First-principles data

* sodium nickel oxide (space group P2_1/c, monoclinic), +3% biaxial strain in the (001) plane: DFT-PBEsol mean atomic volume 10.1 Å³ per atom [measured: unstrained NaNiO2 (C2/m): volume = 9.98 Å³/atom (diffraction)]
* Ge9Sn (space group R3m): DFT-PBE frequency of the lowest Γ-point optical mode (negative values denote imaginary frequencies) 38.63 cm-1
* CdSc2PbO6 (space group P-6m2), on the lattice of ZnSc2PbO6: HSEsol computed bandgap 0.70 eV
* MgHgZnTe3 (space group P3m1), -1.5% biaxial strain in the (0001) plane: DFT-PBE (remark: without LO-TO splitting) ω_max(Γ) 258 cm-1
* W3S4Se2, nanosheet: DFT-PBEsol (remark: doubtful) electron effective mass m* 0.33 m0
* L12 Ni3Fe (space group Pm-3m): DFT (LDA) density of electronic states g(E) within roughly 0.2 eV on either side of the Fermi level 0.764 states/eV per atom, spin polarization around the Fermi energy -58.71 %, largest local spin magnetic moment μ_spin 2.794 Bohr magnetons [measured: ordered moment = 3.1 μB (single crystal, for Fe, 300 K, atomically ordered, neutron scattering)]
* Fe2PtNi9 (space group Cmmm): DFT-PBEsol mean atomic volume 11.0 Å³ per atom
* Sr2PtSeO6 (space group C2/m, monoclinic): SevenNet-l3i5 (machine-learned potential) (remark: without LO-TO splitting) ω_max(Γ) 624 cm-1
* K2Sr8Si3S5 (space group Fmm2, orthorhombic), at 1 GPa: DFT-PBE (remark: doubtful: the average over energy may be far from the value at the Fermi level itself, and can even change the other way) density of electronic states g(E) within roughly 0.4 eV on either side of the Fermi level 0.469 states/eV per atom
* K2CuBiBr6 (space group Fm-3m, cubic), on the lattice of K2CuBiI6: r2SCAN+D3(BJ) electron effective mass m* 0.30 m0
* NaCsSe (space group P4/nmm): PET-OMat-S (machine-learned potential) formation energy per atom -0.80 eV per atom
* TiMo7 (space group C2/m, monoclinic), -2% uniaxial strain along [001]: DFT-r2SCAN computed bandgap 0.00 eV